Calculated properties

At the DFT (PBEsol) level, Ti3SiO8 (space group C2) shows an energy of formation of -2.97 eV/atom.
At the DFT (PBE) level, monoclinic CsH₂SbO₄ (space group P2₁, monoclinic) (biaxial ε_∥ = -0.75%, (001) plane) shows a theoretical smallest direct gap of 2.848 eV.
At the PBE0 level, rhombohedral Al₂NP (space group R3m, rhombohedral) shows a theoretical band gap of 0.87 eV.
According to DFT-LDA, orthorhombic ordered W₀.₇₅Mo₀.₂₅Se₂ (space group Pmm2, orthorhombic) has a hole mass (harmonic mean over directions) of 0.815 m_e.
According to DFT-LDA, orthorhombic ordered Ta₀.₅Nb₀.₅N (space group Ama2, orthorhombic) has a theoretical band gap of 0.00 eV.
At the HSE06@PBE level, orthorhombic AlInCdO₄ (space group Imma, orthorhombic) (biaxial ε_∥ = +2.4%, (001) plane) shows a theoretical band gap of 2.66 eV.
Experimentally, SiC (β, cubic, F-43m) has a formation enthalpy of -65.3 kJ/mol (298 K). At the PET-OMat-S (machine-learned potential) level, 27R-SiC shows an energy of formation of -0.26 eV/atom.
At the DFT-LDA level, alpha-Ga₄GeO₈ (space group C2/m, monoclinic) ([010]–[001] shear strain: +6.75%) shows a theoretical smallest direct gap of 2.126 eV.
At the DFT (PBE) level, monoclinic Ta₂AlLaS₈ (space group Cm, monoclinic) shows a theoretical smallest direct gap of 1.016 eV.
At the LDA+U level, orthorhombic SnTiCa₂O₆ (space group Amm2, orthorhombic) (remark: doubtful) shows a mean electron mass of 1.06 m_e.
According to rSCAN, orthorhombic NiCo₄Fe₃ (space group Amm2, orthorhombic) has a density of states within about 0.2 eV of the Fermi level of 0.807 states/eV per atom, a spin polarisation near the Fermi level of -68.68 % and a largest spin moment on one atom of 2.809 μB.
In the lab, FePt (P4/mmm) shows a volume of 13.80 Å³/atom (diffraction). At the MACE-MPA-0 (machine-learned potential) level, rhombohedral FePt (space group R3̄m, rhombohedral) (remark: not the ground state) shows a volume of 14.1 Å³/atom.
According to MACE-MPA-0 (machine-learned potential), Ag3CuI4 (space group P-43m) (+2.4% biaxial strain in the (110) plane) has an energy relative to the unstrained cell of 4.759 meV/atom and a mean in-plane stress, positive in tension of 0.927 GPa.
In experiments on Sn (Fd-3m), the bulk modulus is 43 GPa (diamond cubic (alpha)). According to r2SCAN meta-GGA, alpha-Sn has a bulk modulus of 44 GPa.
At the DFT (PBEsol) level, monoclinic ordered Si₂.₅Ge₀.₅N₄ (space group Pm, monoclinic) (-0.75% axial strain in the [100] direction) shows a volume of 10.7 Å³/atom.
At the PBE+D3(BJ) level, trigonal Mo₃LiS₆ (space group P3̄m1, trigonal) (at 4.5 GPa) shows a lattice constant a of 3.167 Å, a lattice constant c of 17.22 Å, a density of 5.411 g/cm³, a mean distance to the nearest neighbour of 2.399 Å, a shortest distance from Mo to its first shell of neighbours of 2.394 Å and a longest distance from Mo to its first shell of neighbours of 2.437 Å.
At the DFT (PBE) level, a sheet of Y₂OSe₂ shows a mean distance to the nearest neighbour of 2.517 Å, a height between the outermost atoms of 12.40 Å, a lattice constant a of 3.907 Å and a mean distance from the Y site to its first shell of neighbours of 2.567 Å.
At the DFT (PBEsol) level, a sheet of ReSTe shows a mean distance to the nearest neighbour of 2.497 Å, a height between the outermost atoms of 3.549 Å, a lattice constant a of 3.196 Å and a mean distance from the Re site to its 6 nearest neighbours of 2.571 Å.
According to PBE+U, tetragonal NbTaO₅ (space group I4mm, tetragonal) has a theoretical band gap of 1.37 eV.
At the MACE-MPA-0 (machine-learned potential) level, IrCo2Ni (space group Pmmm) (+1.2% shear strain between [010] and [001]) (remark: not the ground state) shows an energy relative to the unstrained cell of 0.849 meV/atom and a shear stress of 1.885 GPa.
At the revPBE+D3(BJ) level, a sheet of GaS (uniaxially strained in-plane by +1.6%, normal to a shortest lattice vector) shows a theoretical smallest direct gap of 2.658 eV.
At the r2SCAN meta-GGA level, monoclinic FeV₂Cu₃O₆ (space group C2/m, monoclinic) shows a net moment of 0.00 μB/atom.
According to DFT (PBE), α-quartz SiO₂ (space group P3₂21, trigonal) (biaxial ε_∥ = +2.4%, (101̄0) plane) (remark: doubtful) has a strain normal to the (10-10) plane of -0.200 %.
At the DFT (PBEsol) level, monoclinic Sn₃AgAu (space group C2, monoclinic) ([001]–[010] shear strain: +3.6%) shows a mean distance to the nearest neighbour of 2.763 Å, a shortest distance from Ag to its first shell of neighbours of 2.771 Å and a longest distance from Ag to its first shell of neighbours of 3.126 Å.